Compound	Space group	System	Theory	Remark	Result	expt.
rhombohedral elemental antimony	#166	-	DFT (PBE)	-	cell volume per atom 31.8 A^3/atom	volume = 29.96 Å³/atom (4 K, diffraction)
ordered WSe₁.₅S₀.₅	-	sheet, biaxial strain ε∥ = +1%	r²SCAN+rVV10	doubtful	E_vac − E_CBM 4.05 eV	-
Ti₃CoPd₂Ge₃	#38	under uniaxial strain of -0.5% in the [100] direction	DFT (PBE)	-	electronic density of states near the Fermi level (within about 0.2 eV) 0.768 states/eV per atom; energy relative to the unstrained structure 0.053 meV atom⁻¹; uniaxial stress (tension positive) -0.524 GPa	-
Cs2MoNaF6	Fm-3m	-2.4% biaxial strain in the (111) plane	HSE06@PBE	-	total magnetic moment per atom 0.30 μB/atom	-
rock-salt lithium bromide	#225	1.5 GPa	PBE+D3(BJ)	-	cell volume per atom 18.7 A^3/atom	LiBr (Fm-3m) at ambient pressure: volume = 20.81 Å³/atom (diffraction)
Sr₂ZnTeO₆	#12	-0.75% (001) biaxial strain	PET-MAD-S 1.6+D3(BJ) (machine-learned potential)	-	cell volume per atom 12.4 A^3/atom	-
La₃Ti₂AlO₉	#123	+2% (100) biaxial strain	DFT (PBEsol)	-	cell volume per atom 11.9 A^3/atom	-
CdMnS₂	#166	-	MACE-MPA-0 (machine-learned potential)	-	compression modulus 73 GPa	-